Simulation summary

With HSE06, we obtain for Mg2SeS (No. 115) a computed least direct gap of 3.87 eV.
With HSE06, we obtain for Ca2BiMnO6 (No. 36) a computed least direct gap of 3.12 eV.
With HSE06, we obtain for LiNbO3-type FeScO3 a computed least direct gap of 4.12 eV.
Calculations on Sc6SeO12 (No. 148) with HSE06 yield a computed least direct gap of 4.55 eV and a computed band gap with spin-orbit coupling of 4.55 eV.
Calculations on melilite-type Ba2MnGe2O7 with HSE06 yield a computed least direct gap of 3.59 eV, a density of 4.85 g/cm³ and an energy above competing phases of -21 meV/atom.
With HSE06, we obtain for Mg2GeSiN4 (No. 31) a computed least direct gap of 4.00 eV and a computed band gap with spin-orbit coupling of 4.00 eV.
Calculations on wolframite-type indium orthovanadate (No. 13) with HSE06 yield a computed least direct gap of 3.05 eV.
With HSE06, we obtain for defect chalcopyrite mercury gallium telluride a computed least direct gap of 1.47 eV and a computed band gap with spin-orbit coupling of 1.16 eV.
With HSE06, we obtain for Li2In2GeSe6 (No. 9) a computed least direct gap of 2.16 eV and a computed band gap with spin-orbit coupling of 2.08 eV. Measurements on Li2In2GeSe6 (Cc) find a band gap of 2.3 eV.
Calculations on Ba2InGaO5 (Imma) with HSE06 yield a computed least direct gap of 2.91 eV and a computed band gap with spin-orbit coupling of 2.91 eV.
With HSE06, we obtain for Sc2CS (No. 166) a computed least direct gap of 1.13 eV, a density of 3.67 g/cm³ and an energy above competing phases of -72 meV/atom.
Calculations on Y2W2O7 (No. 8) with HSE06 yield a computed least direct gap of 0.92 eV.
With HSE06, we obtain for LuTiO3Br (No. 12) a computed least direct gap of 4.24 eV, a density of 6.35 g/cm³ and an energy above competing phases of 4 meV/atom.
Calculations on NaTbSe2 (No. 166) with HSE06 (remark: 4f levels left out) yield a computed least direct gap of 3.59 eV.
Calculations on HfMoO4 (No. 65) with HSE06 yield a computed least direct gap of 1.15 eV.
Calculations on CuGaTeS (No. 24) with HSE06 yield a computed least direct gap of 1.36 eV.
With HSE06, we obtain for Th(NO3)2(OH)2·2H2O (No. 15) a computed least direct gap of 5.81 eV, a density of 3.70 g/cm³ and an energy above competing phases of 14 meV/atom.
With HSE06, we obtain for Hg2ZnS3 (No. 36) a computed least direct gap of 1.26 eV, a density of 6.57 g/cm³ and an energy above competing phases of 6 meV/atom.
Calculations on Li2In2SiSe6 (No. 9) with HSE06 yield a computed least direct gap of 2.46 eV and a computed band gap with spin-orbit coupling of 2.40 eV. Experimentally, it has an optical gap of 2.54 eV (at an unstated temperature).
Calculations on Mg2MnSbO6 (No. 1) with r2SCAN+U yield a computed least direct gap of 1.51 eV.
Calculations on ZnTaO3 (P-1) with HSE06 yield a computed least direct gap of 2.95 eV and a computed band gap with spin-orbit coupling of 2.67 eV.
Calculations on MgCdSi2P4 (No. 82) with HSE06 yield a computed least direct gap of 2.11 eV.
With HSE06, we obtain for CuMg3O4 (Pm-3m) a computed least direct gap of 2.00 eV, a density of 4.46 g/cm³ and an energy above competing phases of 56 meV/atom.
Calculations on stannite Cu2BeSnSe4 with HSE06 yield a computed least direct gap of 0.62 eV and a computed band gap with spin-orbit coupling of 0.54 eV.
With HSE06, we obtain for Ca5Cu2N4 (P4/ncc) a computed least direct gap of 1.21 eV.
With HSE06, we obtain for Mg2ZnSeS2 (No. 36) a computed least direct gap of 3.78 eV, a computed band gap with spin-orbit coupling of 3.71 eV, a density of 3.11 g/cm³ and an energy above competing phases of 29 meV/atom.
Calculations on CsYZnTe3 (Cmcm) with HSE06 yield a computed least direct gap of 2.19 eV and a computed band gap with spin-orbit coupling of 1.93 eV.
With HSE06, we obtain for Rb3SmF6 (No. 14) (remark: 4f levels left out) a computed least direct gap of 8.43 eV.
Calculations on Pb15MnS48 (No. 1) with HSE06 yield a computed least direct gap of 0.86 eV.
Calculations on MgCdZn2Te4 (No. 82) with HSE06 yield a computed least direct gap of 2.25 eV and a computed band gap with spin-orbit coupling of 1.95 eV.
With HSE06, we obtain for stannite Ag2CdGeSe4 a computed least direct gap of 0.87 eV and a computed band gap with spin-orbit coupling of 0.78 eV.
Calculations on SnGeO4 (No. 14) with r2SCANh yield a computed least direct gap of 2.99 eV, a density of 6.72 g/cm³ and an energy above competing phases of 36 meV/atom.